DFT results

formula	symmetry	system	method	remark	result	measured
SnWS2Te2	P3m1	-	LDA	-	density of electronic states g(E) within roughly 0.2 eV on either side of the Fermi level 0.564 states/eV per atom	-
Pd2Ni2SeSTe2	P3m1	-	PBE	-	density of electronic states g(E) within roughly 0.2 eV on either side of the Fermi level 0.585 states/eV per atom	-
AuAgCd2	Fm-3m	-	PBE+D3(BJ)	-	density of electronic states g(E) within roughly 0.2 eV on either side of the Fermi level 0.246 states/eV per atom; average band velocity magnitude at EF 14.62 10⁵ m/s	-
CsCl-type RhMg	-	-	PBEsol+SOC	doubtful	density of electronic states g(E) within roughly 0.2 eV on either side of the Fermi level 0.715 states/eV per atom	-
PbGeCSi	R3m	-	r2SCAN	-	density of electronic states g(E) within roughly 0.2 eV on either side of the Fermi level 0.353 states/eV per atom; average band velocity magnitude at EF 9.558 10⁵ m/s	-
TiNb4CN4	C2/m	+3% axial strain along [100] at fixed cross-section	r2SCAN	-	density of electronic states g(E) within roughly 0.2 eV on either side of the Fermi level 0.412 states/eV per atom; strain energy 13.09 meV/atom; uniaxial stress (+ tensile, − compressive) 13.09 GPa	-
TaFeB	P-62m	-	PBEsol	-	density of electronic states g(E) within roughly 0.2 eV on either side of the Fermi level 0.611 states/eV per atom	-
ScHf2Nb	Pmm2	ε_biax = +1.5% in the (001) plane	PBEsol	-	density of electronic states g(E) within roughly 0.2 eV on either side of the Fermi level 0.969 states/eV per atom; average band velocity magnitude at EF 2.800 10⁵ m/s	-
CsCl-type CaTl	Pm-3m	-	PBEsol	-	density of electronic states g(E) within roughly 0.2 eV on either side of the Fermi level 0.485 states/eV per atom; average band velocity magnitude at EF 9.107 10⁵ m/s	-
TiS2	P-3m1	(0001) plane strained biaxially by +3%, remaining dimensions unchanged	LDA	doubtful	density of electronic states g(E) within roughly 0.2 eV on either side of the Fermi level 0.178 states/eV per atom	-
YHfRu2	P4/mmm	ε_biax = -3.6% in the (001) plane	PBE	-	density of electronic states g(E) within roughly 0.2 eV on either side of the Fermi level 0.429 states/eV per atom; average band velocity magnitude at EF 6.508 10⁵ m/s; strain energy 49.01 meV/atom; average in-plane normal stress (+ tensile, − compressive) -11.75 GPa	-
NiFe	Pm-3m	-	RPBE+SOC	-	density of electronic states g(E) within roughly 0.2 eV on either side of the Fermi level 1.570 states/eV per atom; average band velocity magnitude at EF 2.043 10⁵ m/s; maximum site-projected spin moment 2.828 μ_B	Fe0.5Ni0.5 (alloy, Fm-3m): ordered moment = 2.6 μB (for Fe, neutron diffraction and magnetometry)
InGa2AlSe6	R3	-	LDA	doubtful: the k-mesh, or the interpolation on it, may be too coarse	density of electronic states g(E) within roughly 0.2 eV on either side of the Fermi level 0.012 states/eV per atom	-
4H-Ag	-	ε_biax = -1.2% in the (0001) plane	PBEsol	-	density of electronic states g(E) within roughly 0.2 eV on either side of the Fermi level 0.272 states/eV per atom; average band velocity magnitude at EF 13.59 10⁵ m/s; average in-plane normal stress (+ tensile, − compressive) -2.615 GPa	-
TaPb2CGe2	P3m1	-	PBEsol	-	density of electronic states g(E) within roughly 0.2 eV on either side of the Fermi level 0.546 states/eV per atom	-
CaCdAlSi2	P3m1	-	PBE	-	density of electronic states g(E) within roughly 0.2 eV on either side of the Fermi level 0.389 states/eV per atom	-
Hf4ZrCN4	R3m	-1.2% uniaxial strain along [1-100]	PBE	-	density of electronic states g(E) within roughly 0.2 eV on either side of the Fermi level 0.310 states/eV per atom; strain energy 2.043 meV/atom; uniaxial stress (+ tensile, − compressive) -4.467 GPa	-
LaFe2	Fd-3m	without spin polarization	r2SCAN	-	density of electronic states g(E) within roughly 0.2 eV on either side of the Fermi level 2.008 states/eV per atom	-
Co3NiSi4	R3	-2% biaxial strain in the (11-20) plane	PBEsol	-	density of electronic states g(E) within roughly 0.2 eV on either side of the Fermi level 0.379 states/eV per atom; average in-plane normal stress (+ tensile, − compressive) -9.148 GPa	-
PtPd2NiSi4	Pm	-	LAK	-	density of electronic states g(E) within roughly 0.2 eV on either side of the Fermi level 0.257 states/eV per atom	-
GaAl3Sb4	Pmm2	-	r2SCAN	-	density of electronic states g(E) within roughly 0.2 eV on either side of the Fermi level 0.560 states/eV per atom	-
B20 MnSi	P2_13	ε_biax = -1.6% in the (001) plane	PBE	-	density of electronic states g(E) within roughly 0.2 eV on either side of the Fermi level 0.630 states/eV per atom; spin polarisation near the Fermi level -43.02 %; maximum site-projected spin moment 0.981 μ_B	unstrained MnSi (cubic B20, P213): ordered moment = 0.4 μB (for Mn, 0 K)
CoNiGeSi	Pmc2_1	-1.5% strain applied along the [100] axis	PBE	-	density of electronic states g(E) within roughly 0.2 eV on either side of the Fermi level 0.371 states/eV per atom; strain energy 0.395 meV/atom; uniaxial stress (+ tensile, − compressive) -0.811 GPa	-
Zr2Nb3N5	R-3m	-	PBE	doubtful	density of electronic states g(E) within roughly 0.2 eV on either side of the Fermi level 0.466 states/eV per atom	-